| crystal | symmetry | system | theory | remark | result | lab value |
|---|---|---|---|---|---|---|
| Mg<sub>4</sub>Pt<sub>2</sub>PdAu | R-3m, #166 | - | SOGGA11 | - | formation enthalpy -0.74 eV per atom | - |
| rhombohedral BiAlO<sub>3</sub> | - | +0.5% biaxial strain in the (11-20) plane | HSE06 | - | calculated lowest direct band-gap energy E<sub>dir</sub> 4.220 eV | - |
| MgSc<sub>2</sub>Ir | P4/mmm, #123 | +1% biaxial strain in the (110) plane | HSE06 | - | calculated bandgap 0.00 eV | - |
| NaNbTe2 | P-6m2 | - | HSE06 | - | calculated lowest direct band-gap energy E<sub>dir</sub> 1.213 eV; harmonic average of the effective mass of holes over crystal directions 0.442 m0 | - |
| V4MnRu | P4/mmm | - | r²SCAN | - | cell volume per atom 12.7 A^3/atom | - |
| C<sub>6</sub>H<sub>6</sub>N<sub>2</sub>OTe<sub>2</sub> | P2<sub>1</sub>, #4 | - | HSE06+D3(BJ) | - | calculated bandgap 1.10 eV | - |
| K<sub>4</sub>ThSe<sub>4</sub> | C2/m, #12 | - | SCAN | doubtful | harmonic average of the effective mass of holes over crystal directions 1.533 m0 | - |
| LaCuPO | R-3m, #166 | - | mBEEF | doubtful: it includes the strain energy of another functional's geometry | formation enthalpy -1.89 eV per atom | - |
| In2Hf2O7 | C2/m | on the lattice of Ga2Hf2O7 | r²SCAN | doubtful | harmonic average of the effective mass of holes over crystal directions 1.377 m0 | - |
| NbVBr<sub>6</sub> | Fm-3m, #225 | - | vdW-DF | - | net magnetic moment μ 0.25 μB/atom | - |
| rock salt scandium mononitride | - | +0.75% biaxial strain in the (110) plane | LDA | - | cell volume per atom 11.0 A^3/atom | unstrained ScN (Fm-3m): volume 11.46 Å³/atom (diffraction) |
| FeNi<sub>9</sub>Zn<sub>2</sub> | P4/mmm, #123 | -1% biaxial strain in the (001) plane | PET-OMat-S (machine-learned potential) | - | strain energy 1.431 meV/atom; average in-plane stress (tensile positive) -2.104 GPa | - |
| Fe3Ru4Si | I4/mmm | - | HSE06 | - | formation enthalpy -0.35 eV per atom | - |
| La2Ir3RhGe4 | P-4m2 | at 20 GPa | r²SCAN | - | unit cell dimension a 4.148 angstrom; lattice constant c 9.838 angstrom; mass density 12.24 g/cm^3; average distance from each atom to its closest neighbor 2.551 angstrom; minimum distance from Ir to its nearest neighbors 2.371 angstrom; d<sub>max</sub> from Ir to its first coordination shell 2.436 angstrom | - |
| PoBiBr | P3m1, #156 | +2% uniaxial strain along [11-20] | rev-vdW-DF2 | - | median energy of optical transitions 2.778 eV | - |
| PbWS<sub>2</sub>Se<sub>2</sub> | P-3m1, #164 | - | rev-vdW-DF2 | - | average DOS within approximately ±0.2 eV of the Fermi level 0.428 states/eV per atom | - |
| K2Cu2STe | Amm2 | - | PET-OMAD-S (machine-learned potential) | - | bulk elastic modulus 17 GPa | - |
| rhenium ditelluride | P-6m2, #187 | on the lattice of WTe2 | r2SCAN+rVV10 | doubtful | net magnetic moment μ 0.33 μB/atom | - |
| NbAu<sub>5</sub> | Cmmm, #65 | +2% biaxial strain in the (001) plane | LDA | - | calculated bandgap 0.00 eV | - |
| chlorosilane | Cmc2<sub>1</sub>, #36 | at 1 GPa | HSE06+D3 | - | calculated bandgap 6.79 eV | - |
| W<sub>2</sub>Mo | Cmcm, #63 | +0.8% biaxial strain in the (001) plane | PBEsol | - | average DOS within approximately ±0.2 eV of the Fermi level 0.514 states/eV per atom; strain energy 3.274 meV/atom; average in-plane stress (tensile positive) 4.136 GPa | - |
| BaEuCu<sub>2</sub>Se<sub>2</sub>F<sub>2</sub> | P4mm, #99 | - | PBEsol | - | net magnetic moment μ 0.87 μB/atom | - |
| Zr3Pd2Ni2Bi2P2 | Pm | - | PET-OMat-S (machine-learned potential) | - | cell volume per atom 18.6 A^3/atom | - |
| GaBP<sub>2</sub> | P-4m2, #115 | on the lattice of GaBAs2 | TASK | - | calculated lowest direct band-gap energy E<sub>dir</sub> 1.583 eV | - |
| LaCe<sub>2</sub>In<sub>2</sub> | Imm2, #44 | +1.6% uniaxial strain along [100], other dimensions held | PBEsol | - | average distance from each atom to its closest neighbor 2.956 angstrom; minimum distance from La to its nearest neighbors 3.200 angstrom; d<sub>max</sub> from La to its first coordination shell 3.890 angstrom | - |
| Zr<sub>2</sub>VW<sub>3</sub> | P4/mmm, #123 | - | PBEsol | without LO-TO splitting | maximum zone-center phonon frequency (no LO-TO splitting) 275 cm^-1 | - |
| BaPdAs | P-6m2 | - | r²SCAN | - | cell volume per atom 26.2 A^3/atom | - |
| Cs<sub>2</sub>AlGaS<sub>4</sub> | C2, #5 | - | PBEsol | doubtful | harmonic average of the effective mass of holes over crystal directions 2.608 m0 | - |
| EuCuSBr | P4/nmm, #129 | - | r²SCAN | doubtful: it includes the strain energy of another functional's geometry | formation enthalpy -1.35 eV per atom | - |
| PuCo3 | R-3m | +1.5% biaxial strain in the (0001) plane, other dimensions held | LDA | doubtful | average DOS within approximately ±0.4 eV of the Fermi level 2.111 states/eV per atom; spin polarisation near the Fermi level 70.30 %; maximum atom-resolved spin moment 4.527 μB | - |
| HfTi<sub>2</sub>Te<sub>6</sub> | P-31c, #163 | - | HSE06+D3(BJ) | doubtful: it includes the strain energy of another functional's geometry | configurational energy relative to the ordered P-31m structure containing 67% unlike pairs -0.918 meV/atom | - |
| MgGaAlSe<sub>2</sub>STe | P1, #1 | - | PET-MAD-S 1.6 (machine-learned potential) | - | cell volume per atom 26.4 A^3/atom | - |